Ag3SnP7 (P21/m): theory against experiment

Lattice thermal conductivity at 300 K
- calculated, DFT (r2SCAN): 2.9 W/(m K)
- calculated, Boltzmann equation in the hybrid HSE06, by the Boltzmann equation in HSE06: 2.71 W/(m K)
- measured: 1.5 W/(m K) (thermal conductivity, polycrystal, 295 K, less the electrons' part, lattice part of the measured thermal conductivity)

Volume
- calculated, PET-MAD-S 1.6 (machine-learned potential): 20.18 Å³/atom
- calculated, DFT-LDA: 19.04 Å³/atom
- calculated, PET-OMat-S (machine-learned potential): 20.58 Å³/atom
- calculated, DFT (PBEsol): 19.45 Å³/atom
- calculated, MACE-MPA-0 (machine-learned potential): 20.59 Å³/atom
- calculated, DFT (r2SCAN): 20.07 Å³/atom
- measured: 19.82 Å³/atom (diffraction)